We ran SevenNet-l3i5 (machine-learned potential) on Nb2O3 (space group C2/c) and found that its volume per atom is 11.6 Å³ per atom.
When SnY₂S (space group I4₁/amd, no. 141) is calculated with DFT (PBEsol), the computed electronic band gap is 0.00 eV.
When HfPtAl (space group P-62c) is calculated with OFR2, the D(E) averaged from about 0.4 eV below to about 0.4 eV above E_F is 0.393 states/eV per atom.
When a (100)-oriented AlSr₂GeAs surface (space group P2₁/m, no. 11) (film thickness 14.6 Å) is calculated with DFT (r2SCAN), the computed electronic band gap is 0.27 eV.
When a (100)-oriented Cu₂PdPt₈ surface (space group C2/m, no. 12) (film thickness 13.4 Å) is calculated with hybrid DFT (HSE06), the computed electronic band gap is 0.00 eV.
We ran rMS-RPBEl on In₂AuYb (space group Cmcm, no. 63) and found that its volume per atom is 23.2 Å³ per atom. In the lab, it shows a volume of 23.16 Å³/atom (diffraction).
When AlCuNiZr (space group F-43m, no. 216) is calculated with DFT (r2SCAN), the unit cell dimension a is 6.139 angstrom.
We ran DFT (PBEsol) on tin at the iodine position (SnI) (site 3 of 4) in AuKI₄O₁₂ (space group P1, no. 1) (with 8.33% tin) (remark: doubtful: the cell isn't fully relaxed) and found that its net spin magnetic moment per cell is 1 μ_B and its max. atomic spin moment m_s is 0.212 μ_B.
When a (110)-oriented Ru₃Ti₂Sc surface (space group P4/mmm, no. 123) (film thickness 8.7 Å) is calculated with HISS, the computed electronic band gap is 0.00 eV.
We ran optB88-vdW on a (100)-oriented AuPtW surface (space group P4/nmm, no. 129) (film thickness 9.7 Å) and found that its work function φ is 5.05 eV.
When Al₂CuPd₂Y₃Mg (space group Amm2, no. 38) is calculated with DFT (r2SCAN), the D(E) averaged from about 0.4 eV below to about 0.4 eV above E_F is 0.589 states/eV per atom.
We ran DFT (PBEsol) on a (11-20)-oriented BiHgRbBr₆ surface (space group P312, no. 149) (film thickness 11.0 Å) and found that its computed min. direct gap is 2.811 eV.
When bismuth indate (BiInO₃) (space group Pna2₁, no. 33) is calculated with DFT (r2SCAN), the median optical excitation energy is 6.462 eV.
When neutral indium on the arsenic site (InAs) (site 1 of 5) in Al₂In₄As₅Sb (space group P3m1, no. 156) (calculated in a cell of 36 atoms) is calculated with DFT (r2SCAN) (remark: doubtful: the moment doesn't fit the electron count, so bands are partly filled on this k-mesh), the net spin magnetic moment per cell is 1.111 μ_B and the max. atomic spin moment m_s is 0.166 μ_B.
When Sn substituting for Al (site 1 of 3) in RuCu4Al10 (space group I4/mmm) (1 in 20) is calculated with hybrid DFT (HSE06), the D(E) averaged from about 0.4 eV below to about 0.4 eV above E_F is 0.298 states/eV per atom.
When antimony at the selenium position (SbSe) in lead diselenide (PbSe₂) (space group I4/mcm, no. 140) (site fraction 1/16) is calculated with r2SCAN+SOC, the computed occupied-unoccupied gap is 0.000 eV.